DFT results

InFe3O6 in R3 (-2% biaxial strain in the (0001) plane) was studied in SevenNet-l3i5 (machine-learned potential), where its strain energy equals 8.700 meV/atom and its ⟨σ_∥⟩ (tension positive) equals -6.200 GPa.
Within DFT-PBE, Cu3GaN in Pm-3m is found to have a DOS near E_F (about ±0.2 eV) of 0.378 states/eV per atom.
Ge4SnC3 in P3m1 was studied in DFT (LDA), where its cell volume per atom equals 15.0 A^3/atom.
thortveitite-type Lu2Si2O7 (under biaxial strain of +1% in the (010) plane) was studied in DFT-PBEsol, where its electron band mass equals 0.45 m_e.
Within SevenNet-l3i5 (machine-learned potential), GaBiO4 in P3121 is found to have a Voigt–Reuss–Hill shear modulus of 4.45 GPa, a modulus of elasticity (Hill average) of 12.23 GPa, an elastic tensor component C11 of 18.96 GPa, an elastic tensor component C12 of 14.62 GPa, an elastic tensor component C13 of 10.42 GPa and an elastic tensor component C33 of 42.21 GPa.
GaSc3N4 in Pmm2 was studied in WC, where its cell volume per atom equals 12.8 A^3/atom.
Experiment gives Ba0.5Sr0.5TiO3 (alloy, Pm-3m) a smallest direct gap of 3.96 eV (film, optical transmittance). Within GLLB-SC, ordered Ba0.5Sr0.5TiO3 in Cm (+2% equibiaxial strain in (001), other strain components zero) is found to have a computed direct gap E_g,dir of 4.548 eV.
Within PET-MAD-S 1.6 (machine-learned potential), HfSiC2 in P3m1 (remark: without LO-TO splitting) is found to have a highest optical phonon frequency at Γ of 866 1/cm.
ordered MgSn0.5Si0.5O3 in R3 was studied in MACE-MPA-0 (machine-learned potential), where its elastic tensor component C44 equals 65.49 GPa, its Voigt-Reuss-Hill Poisson ratio ν_VRH equals 0.269, its aggregate compressional wave velocity V_P equals 7.567 km/s, its polycrystalline transverse sound velocity equals 4.257 km/s and its Debye temperature derived from elastic moduli equals 647.1 K.
When BaSnO3 (Pm-3m) is measured, the volume is 13.87 Å³/atom (diffraction). Within DFT-PBEsol, cubic BaSnO3 is found to have a cell volume per atom of 14.0 A^3/atom.
Experiment gives Mg2Cu (Fddd) a formation enthalpy of -0.0995 eV/atom (298 K). Within DFT-PBEsol, Mg2Cu in P6222 is found to have a formation enthalpy of -0.09 eV per atom.
Within hybrid DFT (HSE06), KNCO in R3m is found to have a computed bandgap energy of 5.78 eV.